Calculations on Sc3VO (P4/mmm) with r2SCAN meta-GGA yield an intermediate principal plasma energy normalized to the largest of 1, an integrated solar absorptance A_sol of an optically flat surface of 53 %, a luminous transmittance in daylight (10 nm film) of 31 %, a localized surface plasmon resonance quality factor −ε1/ε2 at 633 nm of 0.00, an optical reflectance for 633 nm light of 47 % and a reflectance contrast between polarisations at 633 nm of 5 points.
Calculations on Cs2Cu2TiSe4 (P42/mcm) with r2SCAN meta-GGA yield a κL along the highest-κ direction at 300 K (r2SCAN, BTE) of 1.62 W/(m K).
Calculations on Ca2GaPN4 (Pmn2_1) with r2SCAN meta-GGA yield a net magnetic moment μ of 0.00 μ_B/atom.
With r2SCAN meta-GGA, we obtain for Er2Ni12As7 (P-6) an E_f of -0.56 eV per atom.
With r2SCAN meta-GGA, we obtain for Ca3PbSe4 (R-3m) a cell volume per atom of 27.1 A^3/atom.
With r2SCAN+U, of the electrons alone, at long wavelengths, we obtain for Ba2MgMoO6 (Fm-3m) a birefringence δ of 0.000 and an optical index n of 2.120.
Calculations on Sc2SiSe (Cmcm) with r2SCAN meta-GGA yield an E_f of -1.37 eV per atom.
Calculations on La2Cu2Ga (Immm) with r2SCAN meta-GGA yield a theoretical density of 7.18 g/cm³, a formation energy with respect to competing phases of 48 meV per atom, a cohesive energy per atom of 4.04 eV per atom and a Fermi-level density of states of 0.95 per eV per atom.
Calculations on the (11-22) surface of PbSb2O6-type SrSb2O6 (P-31m) with r2SCAN meta-GGA yield a surface energy σ of 1.08 J/m2.
Calculations on Pt2Ge (I4/mmm) with r2SCAN with the coupling to phonons yield an electronic heat capacity coefficient γel (r2SCAN functional) of 2.35 mJ/(mol K²).
In experiments on ZnSnP2 (I-42d), the thermal conductivity is 4.2 W/(m K) (polycrystal, 300 K, flash thermal diffusivity). With Boltzmann equation in r2SCAN, we obtain for chalcopyrite ZnSnP2 a ratio of coherence conductivity κc to total lattice thermal conductivity κL at 300 K (BTE with the r2SCAN functional) of 0.45 %, a κL anisotropy (max/min) at 300 K from the r²SCAN phonon BTE of 1.02, a minimum over directions of the lattice thermal conductivity κl at 300 K from r2SCAN Boltzmann transport of 37.85 W/(m K), a r2SCAN Boltzmann-equation mean phonon linewidth relative to frequency at 300 K of 0.36 % and a directionally averaged lattice contribution to the thermal conductivity at 300 K (DFT, r2SCAN) of 38.1 W/(m K).
Calculations on the (001) surface of Ca3CdO4 (Pmmn) with r2SCAN+rVV10 yield a surface energy σ of 0.96 J/m2.
In experiments on ThNCl (P4/nmm), the band gap is 3.79 eV (UV-vis diffuse reflectance). Calculations on ThNCl (P4/nmm) with DD-r2SCANH with spin-orbit coupling yield a calculated band gap of 4.10 eV.
Calculations on CaMo5O8(011) surface (P2_1/c) with r2SCAN meta-GGA yield a surface energy σ of 1.08 J/m2.
With r2SCAN meta-GGA, we obtain for double perovskite Ba2MnMoO6 a calculated band gap of 0.87 eV.
With r2SCAN meta-GGA, we obtain for Ag2MnSiSe4(010) surface (Pc) a surface energy σ of 0.25 J/m2.
Calculations on MnFe5Al6(100) surface (Cmmm) with r2SCAN meta-GGA yield a surface energy σ of 1.91 J/m2.
With r2SCAN+rVV10, we obtain for FeCo3Al2(110) surface (P4/mmm) a surface energy σ of 2.65 J/m2.
Calculations on the (210) surface of Th2Tl3 (P4/m) with r2SCAN meta-GGA yield a surface energy σ of 0.91 J/m2.
With r2SCAN meta-GGA, we obtain for Ti4TaOs(10-11) surface (P3m1) a surface energy σ of 2.28 J/m2.
Calculations on Na2Sn(BO3)2 (R-3) with HSE06 hybrid DFT yield a calculated direct gap Eg^dir of 5.84 eV.
With DFT (PBEsol), we obtain for Sc3AlB4 (Pmmm) an incompressibility of 149 GPa.
When V3O7 (C2/c) is measured, the density is 3.61 g/cm³. Calculations on V3O7 (C2/c) with r2SCAN+U yield a theoretical density of 3.59 g/cm³ and a formation energy with respect to competing phases of 1 meV per atom.
With r2SCAN meta-GGA, we obtain for ScNi3Zn9 (C2/m) a calculated band gap of 0.00 eV.
Calculations on RbHSeO4 (P2_12_12_1) with r2SCAN+rVV10 yield an incompressibility of 24 GPa.
Calculations on Dy5SnSe4 (I4/m) with r2SCAN+rVV10 yield an incompressibility of 82 GPa.
With HSE06 hybrid DFT, we obtain for Sc2InO (P6_3/mmc) a calculated band gap of 0.00 eV.
Calculations on Ni4TiGeO8 (F-43m) with r2SCAN+U yield a calculated direct gap Eg^dir of 3.13 eV.
Calculations on HfZrTi2Sb2 (I4mm) (wavelength: 555, thickness: 200) with DFT (PBEsol) yield a minimum plasma frequency over polarization directions of 2.04 eV, an intermediate principal plasma energy normalized to the largest of 1, an optical reflectance for 555 nm light of 52 %, a localized surface plasmon resonance quality factor −ε1/ε2 at 555 nm of 0.00, a L* value of 77.3 and an a* value of -3.
Calculations on Mn4FeGe (C2/m) (spin polarization neglected) with r2SCAN meta-GGA yield a cell volume per atom of 10.8 A^3/atom.
With G₀W₀@HSE06 with spin-orbit coupling, we obtain for Bi2As2Se3 (R-3m) (start: HSE06) a classification margin from one-shot GW of 0.87 eV and an E_inv (G0W0, negative for inverted bands) of -1.22 eV.
Calculations on KAu4Ga4 (P42/nmc) with r2SCAN, with independent particles yield an optical constant k of the film at 248 nm of 1.79 and a film n at 248 nm of 1.15.